- MnP-type platinum silicide: PBE a 5.657 Å, length of lattice vector b 3.636 Å, length of lattice vector c 5.978 Å, crystal density 12.06 g cm⁻³, average distance from each atom to its closest neighbor 2.437 Å, closest interatomic contact involving platinum 2.437 Å; vs lab value: a = 5.61, b = 3.6, c = 5.95 Å (powder, X-ray diffraction, on the paper's own axes), density 12.4 g/cm³ (300 K)
- PtTiS₄ [P2/m, monoclinic]: PBE+D3(BJ) a 5.444 Å, length of lattice vector b 3.477 Å, length of lattice vector c 5.763 Å, crystal density 5.653 g cm⁻³, average distance from each atom to its closest neighbor 2.405 Å, lattice parameter β (conventional cell) 91.81 degrees
- Cu₂Sc [I4/mmm, tetragonal], P = 2.5 GPa: PBEsol a 3.229 Å, length of lattice vector c 8.213 Å, crystal density 6.672 g cm⁻³, average distance from each atom to its closest neighbor 2.623 Å, d_min(Sc–first shell) 2.673 Å, first-shell Sc bond distance (max.) 2.696 Å
- ordered TiSi₀.₆₂₅Ge₀.₃₇₅ [C2/m, monoclinic], (100) plane strained biaxially by -3%: PBE a 9.036 Å, length of lattice vector b 7.108 Å, length of lattice vector c 8.170 Å, crystal density 5.149 g cm⁻³, average distance from each atom to its closest neighbor 2.578 Å, d_min(Ti–first shell) 2.553 Å